Calculated properties

With SevenNet-l3i5 (machine-learned potential), we obtain for CrAu2Ni in I-4m2 a highest Γ-point phonon frequency of the simulation cell of 180.3 cm^-1.
Calculations on LiCu₂AgZrSe₄ in #111 (shear strain of +1.5% between the [001] and [100] directions) with r2SCAN meta-GGA yield a strain energy per atom of 0.276 meV atom⁻¹ and a shear stress τ of 0.277 GPa.
Calculations on yttrium(III) selenide in #164 (shear strain of +0.75% between the [11̄00] and [0001] directions) with HISS yield a calculated minimum direct band gap of 2.654 eV, a hole effective mass (harmonic mean over directions) of 0.300 mₑ and a median energy of optical excitations of 5.600 eV.
Calculations on Lu₂WMo in #99 (-3% biaxial strain parallel to (100)) with LAK yield a DOS within ~0.2 eV of E_F of 0.667 states/eV per atom and a mean Fermi speed of 3.827 10⁵ m/s.
With DFT (PBEsol), we obtain for BaMgAg in #129 a stiffness matrix element C33 of 24.48 GPa, a stiffness matrix element C44 of 10.90 GPa, a Poisson's ratio ν_H in the Hill approximation of 0.376, a longitudinal wave velocity of the polycrystalline aggregate of 2.608 km s⁻¹, a polycrystalline transverse sound velocity of 1.163 km s⁻¹ and an elastic-constant Debye temperature T_D of 125.6 K.
With PBEsol+DMFT, we obtain for Mn2Fe2Ni3 in Imm2 a largest persistent d-electron local moment in the paramagnet of 1.108 Bohr magnetons, a max. d-shell μ_inst of 2.297 Bohr magnetons and a mass enhancement m*/m of 2.061.
Calculations on Cr₅Co in #65 with DFT (PBEsol) (remark: doubtful) yield a formation energy of 0.07 eV/atom.
Calculations on Ga3Se2S in P3m1 with DFT-LDA yield a calculated E_gap of 0.84 eV.
Calculations on CaNiF₆ in #148 with PET-OMAD-S (machine-learned potential) yield a polycrystalline shear modulus in the Voigt-Reuss-Hill approximation of 16.59 GPa, a Hill-averaged Young's modulus of 39.25 GPa, a stiffness matrix element C11 of 38.93 GPa, a stiffness matrix element C12 of -1.77 GPa, a stiffness matrix element C13 of 18.71 GPa and a stiffness matrix element C33 of 55.41 GPa.
With BEEF-vdW, we obtain for Ni₂InSn₃ in #132 a calculated E_gap of 0.00 eV.
Calculations on Ba₃In₂O₅Se in #123 with r2SCAN meta-GGA yield a calculated minimum direct band gap of 0.907 eV.
Calculations on Lu₃NiGa₂Ge₃ in #189 with PET-OMat-S (machine-learned potential) (remark: without LO-TO splitting) yield a highest Γ-point phonon frequency of 215 cm^-1.
Calculations on TaMo6Cr in Cmmm with SevenNet-0 (machine-learned potential) yield a lowest q = 0 optical phonon frequency ν_opt (minus sign if imaginary) of 89.41 cm^-1.
With EAM (force field), we obtain for Pt₂Pd₃Cu in #123 a mean atomic volume of 14.3 Å3/atom.
With AM05, we obtain for Pd₂AgCu₂In in #187 a DOS within ~0.2 eV of E_F of 0.356 states/eV per atom.
With r2SCAN meta-GGA, we obtain for Ni3B2 in Immm (+2% uniaxial strain along [001]) a mean atomic volume of 8.5 Å3/atom.
With r2SCAN meta-GGA, we obtain for Ag₂HgGeS₂Se₂ in #42 a mean atomic volume of 24.8 Å3/atom.
Calculations on Ge₃Si₃N₈ in #5 with HSE06 hybrid DFT yield a mean atomic volume of 10.3 Å3/atom.
Calculations on Y2HfScZn12 in P-6m2 with DFT (PBEsol) yield a reflectivity R(λ = 589 nm) of 57.94 %, a refractive index n (λ = 589 nm) of 2.177, a k at 589 nm of 3.257, a refractive index n (λ = 193 nm) of 1.054 and a k at 193 nm of 2.424.
With DFT (PBEsol), we obtain for BiInSb2Te6 in C2 (Imm2 order with 67% unlike pairs) a mean atomic volume of 31.1 Å3/atom.
Calculations on Na₂SrCdSb₂ in #115 with DFT-LDA yield a calculated E_gap of 0.20 eV.
With rMS-RPBEl, we obtain for TlCdCrBr₆ in #149 (lattice fixed to that of TlCdCrCl₆) a net magnetic moment μ of 0.33 μB per atom.
With r2SCAN+D3(BJ), we obtain for C₂N₄O₄S₃ in #15 (-1% biaxial strain parallel to (001)) a CBM effective mass of 2.87 mₑ.
Measurements on TaRu (L1_0, P4/mmm) at ambient pressure find a density of 14.83 g/cm³. Measurements on TaRu (P4/mmm) at ambient pressure find a = 3.155, c = 3.206 Å (diffraction). Calculations on β′-TaRu (at 8 gigapascals) with r2SCAN meta-GGA yield a cell length a of 3.021 Å, a unit-cell parameter c of 3.364 Å, a calculated density of 15.25 g cm⁻³, a mean nearest-neighbor separation of 2.719 Å, a d_min(Ta–first shell) of 2.719 Å and a maximum first-shell bond length around tantalum of 3.364 Å.